Computed values

* PtSe2 (platinum diselenide), free-standing 2D crystal, at the lattice parameters of ZrSe2: HSEsol E_vac − E_VBM 6.3 eV
* TiW (space group #221), +2.4% axial strain along [111] at fixed cross-section: PBE avg. NN distance rNN 2.760 Å, minimum distance from W to its nearest neighbors 2.760 Å, longest W–neighbour distance in the first coordination sphere 2.818 Å
* zinc-blende ZnS (space group #216), biaxially strained by +2% in the (111) plane, cell otherwise fixed: PBE elastic strain energy 7.509 meV per atom, mean in-plane stress (negative in compression) 3.070 GPa
* YNbO4 (yttrium niobate) (space group #65): PET-OMat-S (machine-learned potential) average volume per atom 14 Å³/atom [measured: YNbO4 (C2/c): volume 12.22 Å³/atom (diffraction)]
* CoNiRu2 (space group #166): PET-OMat-S (machine-learned potential) K0 224 GPa
* HfO8Si2Sn (space group #119): HSE06 calculated band gap 4.3 eV
* O4TiV (space group #14): vdW-DF-C09 (remark: doubtful: it includes the strain energy of another functional's geometry) enthalpy of formation -3.0 eV per atom
* K2NiF6 (space group Fm-3m): PBEsol calculated band gap 1.5 eV
* δ3-molybdenum mononitride: PBEsol a-axis length 5.681 Å, c lattice constant 5.631 Å, density 9.280 g/cm3, avg. NN distance rNN 2.134 Å, minimum distance from N to its nearest neighbors 2.121 Å, longest N–neighbour distance in the first coordination sphere 2.202 Å [measured: a = 5.725, c = 5.608 Å (hexagonal, superstructure cell with doubled axes); MoN (hexagonal): density 9.18 g/cm³ (theoretical (full) density)]
* GeO8Si3 (space group #47), -1% axial strain in the [001] direction: PBEsol average volume per atom 8 Å³/atom
* AgInW2O8 (silver indium tungstate) (space group #82): PBE enthalpy of formation -1.7 eV per atom
* IrAl5Cu (space group P-6m2), +4.5% biaxial strain in the (0001) plane: PBE εzz (z normal to the (0001) plane) -3.914 %